DFT results

Formula  Symmetry  Case  Method  Calculated smallest direct gap [eV]  observed
gamma-CuBr  F-43m  +1% biaxial strain in the (111) plane  GW (G0W0@PBE)  1.211  unstrained CuBr (zinc blende, F-43m): band gap = 3.05 eV (298 K)
Bi$_2$Sb$_4$Te$_9$  -  two-dimensional crystal, biaxial strain ε$_∥$ = -1%  HSE06@PBE  1.353  -
trigonal ZrSSe  P$\bar{3}$m1  -  rSCAN  0.916  -
InAlGaN3  Cm  -  PBEsol+D3  1.170  -
3R-CuScO$_2$  -  pressurized to 4.5 GPa  r2SCANh  3.300  CuScO2 (3-layer polytype, R-3m) at ambient pressure: optical gap = 3.88 eV (powder, UV-vis absorption spectra)
tetragonal HgZnI$_4$  P$\bar{4}$m2  uniaxial ε_[100] = -2.4%, ε$_⊥$ = 0  r2SCAN+rVV10  1.924  -
trigonal Ge$_5$Si  P3m1  biaxially strained by -1% in the (0001) plane  RPBE  0.412  -
monoclinic Cd$_4$S$_3$Se  Pm  -  HSEsol  1.786  -
Al$_6$Te$_3$SeS$_2$  -  two-dimensional crystal  LDA  1.594  -
cubic TiBaO$_3$  Pm$\bar{3}$m  sheared by +3.38% between the [001] and [110] axes  PBE  1.780  unstrained TiBaO3 (Pm-3m): band gap = 3.41 eV (thermal gap from high-temperature equilibrium conductivity (above 600 C), conductivity minimum vs PO2)
SnGe5S6  Pm  -  PBE  0.160  -
GaAlN2  R-3m  at 12 GPa  GLLB-SC  5.237  -
trigonal Mo$_4$SSe$_7$  P3m1  +1.6% biaxial strain parallel to (0001), zero out-of-plane strain  optB88-vdW  0.809  -
tetragonal BiNaK$_2$F$_6$  P4/mmm  pressurized to 6 GPa  PBEsol  3.079  -
zincblende GaN  -  -1.5% axial strain in the [111] direction  GW (G0W0@PBE)  2.591  unstrained GaN (zincblende, F-43m): band gap = 3.3 eV (0 K, direct)
chalcopyrite ZnGeP$_2$  I$\bar{4}$2d  biaxially strained by -2% in the (001) plane  r²SCAN  1.768  unstrained ZnGeP2 (I-42d): smallest direct gap = 2.39 eV (300 K, reflectance spectra)
alpha-GeTe  R3m  -  HSE06  0.720  -
anatase TiO2  I41/amd  +1.2% biaxial strain in the (001) plane  PBEsol  2.365  unstrained TiO2 (anatase, I41/amd): smallest direct gap = 3.5 eV
trigonal Li$_2$SbOF$_5$  P3$_1$  biaxially strained by -0.8% in the (0001) plane  PBE  2.551  -
rhombohedral TaAlK$_4$Cl$_{12}$  R$\bar{3}$m  -  HSE06@PBE  2.853  -
tetragonal Nb$_2$TaSbO$_{10}$  P4mm  -  PBEsol  1.049  -
cubic Hf$_2$LaKO$_6$  Fm$\bar{3}$m  pressurized to 12 GPa  HSE06@PBE  5.064  -
monoclinic GaAlCs$_2$S$_4$  C2  biaxially strained by -1.2% in the (001) plane  GW (G0W0@PBEsol)  5.017  -
cubic CO$_2$  Fd$\bar{3}$m  -  PBEsol  4.663  -
Sc2Ge2Te5  P-3m1  -  rev-vdW-DF2  0.781  -
cubic BaSe  Fm$\bar{3}$m  in the unit cell of BaS  GW (G0W0@LDA)  2.856  unstrained BaSe (NaCl type, Fm-3m): smallest direct gap = 3.66 eV (single crystal, 2 K, direct gap at X point)
GeSi3O8  C2  -  HSE06@PBE  6.736  -
monoclinic NaK$_4$Cl$_5$  C2/m  biaxially strained by -1% in the (001) plane  HSE06@PBE  6.317  -
orthorhombic PbCs$_2$O$_3$  Cmcm  -  PBEsol  1.603  -
monoclinic In$_2$Cu$_2$S$_3$Se  C2  -0.5% axial strain in the [010] direction  r2SCANh+D4  0.946  CuInSe0.5S1.5 (alloy, I-42d): band gap = 1.33 eV (film, 295 K, optical transmission)
monoclinic TaInSr$_2$O$_6$  C2/m  -  PBEsol  3.707  TaInSr2O6 (P21/c): band gap = 3.84 eV (powder, diffuse reflectance)
trigonal Zn$_2$CdS$_3$  P3m1  +1.6% biaxial strain parallel to (0001), zero out-of-plane strain  HSE06@PBE  2.463  -